Calculations on SnN2H2 in I-42d with r2SCAN+rVV10 yield a volume of 13.7 Å³ per atom.
With DFT (r2SCAN), we obtain for B1 Re3 Si2 Ta3 in P-62m, #189 a net magnetic moment of 0.00 μB per atom.
With DD-r2SCANH with spin-orbit coupling, we obtain for CsLiMoO4 in I-4 a computed band gap of 8.29 eV. In experiments on CsLiMoO4 (F-43m), the optical gap is 4.2 eV (single crystal, optical absorption edge).
Calculations on Bi1 F4 Na1 in P3, #143 with DFT (r2SCAN) yield a density of 6.50 g/cm³, an energy above competing phases of -24 meV/atom and a cohesive energy of 3.91 eV/atom.
With linear response in r2SCAN, we obtain for Rh3H8 in Pm-3m an electron-phonon coupling λ of 0.82.
Calculations on Na2Au in I4/mcm with DFT (r2SCAN) yield a computed band gap of 0.00 eV.
With DFT (r2SCAN), we obtain for Po1 Sn1 Th1 in I4/mmm, #139 a phonon-limited resistivity at 300 K along the best direction in r2SCAN of 20.87 μΩ cm.
Calculations on LaSb2O4Cl in P4/mmm with hybrid DFT (HSE06) yield a computed least direct gap of 2.55 eV.
With DFT-PBE, we obtain for Al1 Cr1 Mn1 W1 in F-43m, #216 a formation energy of -0.10 eV per atom.
With r2SCAN+D4, we obtain for Br2 N1 Nb1 in Imm2, #44 a formation energy of -0.79 eV per atom.
Calculations on CaGaGe in P63/mmc with r2SCAN, for the best-conducting or the mean polarisation (remark: above a zero of ε1 at 0.55 eV that is too damped to count) yield an energy of the lowest plasmon for the best-conducting or the mean polarisation of 13.74 eV.
With DFT (r2SCAN), we obtain for MgBe2AlN3 in P63mc an electronic permittivity of 4.44, a lowest optical vibration of 120 cm⁻¹, a highest vibration at Γ, with the longitudinal shift of 1089 cm⁻¹ and a width of negative permittivity between 770 and 1250 cm⁻¹ of 1 cm⁻¹.